First-principles data

compound & space group & system & theory & result & measured \\
\hline
La2Pt3Zn4In & P-4m2 & neutral Pt-on-Zn antisite (site 2 of 3), 30-atom cell & r²SCAN & density of states within about 0.4 eV of the Fermi level 0.497 states/eV per atom & - \\
Ti₄CoCu₃ & I4mm, tetragonal & - & GGA-PBEsol & density of states within about 0.4 eV of the Fermi level 0.933 states/eV per atom & - \\
ZrPd9Sb2 & P4/mmm & neutral Pd vacancy (site 3 of 4), 24-atom cell & SOGGA11 & density of states within about 0.4 eV of the Fermi level 0.507 states/eV per atom & - \\
Fe3PtPdNi7 & Pmm2 & neutral Pd-on-Fe antisite (next to 10 Ni and 2 Pt), 48-atom cell & GGA-PBEsol & density of states within about 0.4 eV of the Fermi level 0.900 states/eV per atom; spin polarisation near the Fermi level -52.73 %; net spin moment of the cell 52.99 μB; largest spin moment on one atom 3.021 μB & - \\
Na₂AgPbCl₆ & R3, rhombohedral & - & r²SCAN & density of states within about 0.4 eV of the Fermi level 0.265 states/eV per atom & - \\
Pd₁₃Al₉ & P3̄m1, trigonal & substitutional Sn impurity at the Al site (Sn_Al) (site 1 of 3), sublattice concentration 1/18 & GGA-PBEsol & density of states within about 0.4 eV of the Fermi level 0.310 states/eV per atom & - \\
Fe4Pt5Ni & P4/mmm & Zn substituting for Fe (site 2 of 2), 25% Zn & HSE06 & density of states within about 0.4 eV of the Fermi level 0.377 states/eV per atom; spin polarisation near the Fermi level -45.52 %; net spin moment of the cell 12.81 μB; largest spin moment on one atom 3.538 μB & - \\
MAX-phase niobium gallium carbide & - & substitutional O impurity at the C site (O_C), sublattice concentration 1/8 & TM & density of states within about 0.4 eV of the Fermi level 0.435 states/eV per atom & - \\
Pt₄GeSi & P4/mmm, tetragonal & substitutional As impurity at the Ge site (As_Ge), sublattice concentration 1/4 & GGA-PBEsol & density of states within about 0.4 eV of the Fermi level 0.270 states/eV per atom & - \\
TaWS3Se & - & sheet & r2SCAN+SOC & density of states within about 0.4 eV of the Fermi level 0.360 states/eV per atom & - \\
CoPt₃ & I4/mmm, tetragonal & - & HISS & density of states within about 0.4 eV of the Fermi level 0.509 states/eV per atom; spin polarisation near the Fermi level -44.96 %; largest spin moment on one atom 2.481 μB & CoPt3 (Pm-3m): ordered moment 1.64 μB (for Co, polarized neutron diffraction) \\
D022 tantalum trialuminide & - & substitutional Hg impurity at the Al site (Hg_Al) (site 1 of 2), sublattice concentration 1/27 & OFR2 & density of states within about 0.4 eV of the Fermi level 0.205 states/eV per atom & - \\